| crystal | symmetry | case | theory | remark | result | experimental value |
|---|---|---|---|---|---|---|
| CaPbZrTiO6 | Amm2, no. 38 | - | PBEsol | - | E_f -2.9 eV per atom | - |
| HfPdGe2Si2 | C2, no. 5 | P = 5 GPa | PBEsol | - | a 4.967 Å; unit-cell edge length b 8.080 Å; cell parameter along the c axis 5.230 Å; calculated density 8.764 g/cc; avg. NN distance r_NN 2.660 Å; avg. NN distance at the Pd site (10 neighbors) 2.751 Å | - |
| InGaN2 | Pmc21 | - | PBEsol | - | V/N 13 A^3/atom | - |
| scandium aluminum indium nitride Sc2AlInN4 | Pmm2, no. 25 | (001) plane strained biaxially by -1.6% | PBEsol | - | a 3.088 Å; unit-cell edge length b 4.400 Å; cell parameter along the c axis 6.281 Å; calculated density 5.598 g/cc; avg. NN distance r_NN 2.151 Å; minimum first-shell distance around N 2.106 Å | - |
| cadmium manganese sulfide CdMnS2 | R3m, no. 160 | - | PBE | not the ground state | net magnetization 1.2 μB per atom | - |
| bismuth manganese scandium oxide BiMn2ScO6 | R3, no. 146 | ε_biax = -2.4% in the (0001) plane, all other strains zero | LDA+U | - | largest on-site spin moment 4.288 Bohr magnetons; strain energy 19.83 meV per atom; half-trace of the in-plane stress tensor (compression negative) -11.97 GPa | - |
| yttrium gallium nitride YGaN2 | P3m1, no. 156 | - | GW (G₀W₀@PBE) | - | calculated band-gap energy 1.8 eV | - |
| monoclinic Nb6C5 | C2/m | +1.2% uniaxial strain along [100] | revPBE | - | calculated band-gap energy 0.0 eV | unstrained Nb6C5 (phase not stated): band gap = 0 eV (a metal, no gap) |
| Sc2BiFeO6 | Cm | +1% biaxial strain in the (001) plane | PBEsol | - | largest on-site spin moment 3.829 Bohr magnetons; strain energy 0.586 meV per atom; half-trace of the in-plane stress tensor (compression negative) 0.792 GPa | - |
| AlB3N4 | Imm2 | at 3 GPa | PBE0@PBE | - | calculated minimum direct energy gap 5.324 eV | - |
| intermetallic MnFe3 | R-3m, no. 166 | - | PET-OMat-S (machine-learned potential) | - | lowest optical phonon frequency at Γ (imaginary shown as negative) 153.5 cm⁻¹ | - |
| GeSi3 | R3m, no. 160 | - | PBEsol | - | V/N 21 A^3/atom | - |
| tantalum niobium nitride TaNbN2 | Ama2, no. 40 | - | LDA | doubtful: it includes the strain energy of another functional's geometry | energy per atom referenced to the P-6m2-ordered phase with 25% unlike pairs -0.118 meV per atom | - |
| TiWCN | Pmm2, no. 25 | - | LDA | doubtful: it includes the strain energy of another functional's geometry | E_f -0.7 eV per atom | - |
| PbCl2 | Fm-3m | - | PBE | - | V/N 29 A^3/atom | PbCl2 (Pnma): volume = 25.91 Å³/atom (diffraction) |
| Sr3LaTaAl3O12 | Amm2, no. 38 | +1.6% strain along [100], no Poisson relaxation | PBEsol | - | calculated band-gap energy 0.0 eV | - |
| GaAl2Sb3 | P3m1 | +2.4% uniaxial strain along [0001], other dimensions held | PET-OMAD-S (machine-learned potential) | without LO-TO splitting | top zone-centre optical mode 307 cm⁻¹ | - |
| sodium tetrafluoroaurate | I4/mcm, no. 140 | (110) plane strained biaxially by +2% | PBE | - | V/N 15 A^3/atom | unstrained NaAuF4 (I4/mcm): volume = 13.90 Å³/atom (diffraction) |
| magnesium zinc oxide MgZn2O3 | P3m1, no. 156 | P = 16 GPa | PBEsol | - | ε_s 7 | - |
| lithium tantalate | R-3c, no. 167 | - | PBE | - | V/N 11 A^3/atom | LiTaO3 (R3c): volume = 10.57 Å³/atom (293 K, diffraction) |
| magnesium lead zirconium oxide Mg2PbZrO6 | Fm-3m, no. 225 | - | PBEsol | - | lowest optical phonon frequency at Γ (imaginary shown as negative) -303.5 cm⁻¹ | - |
| SnGe3Si12 | R3m, no. 160 | - | PET-MAD-S 1.6 (machine-learned potential) | - | Voigt–Reuss–Hill shear modulus 48.59 GPa; E_Hill 121.1 GPa; elastic stiffness c11 150.1 GPa; elastic stiffness c12 47.83 GPa; elastic stiffness c13 38.84 GPa; elastic stiffness c33 165.4 GPa | - |
| strontium zirconium titanium oxide Sr2ZrTiO6 | Fm-3m, no. 225 | - | rigid-ion Morse (force field) | - | V/N 13 A^3/atom | - |
| CsSbP2O8 | P-3 | +1.6% uniaxial strain along [0001] | PBEsol | - | effective mass of electrons 1.04 mₑ | - |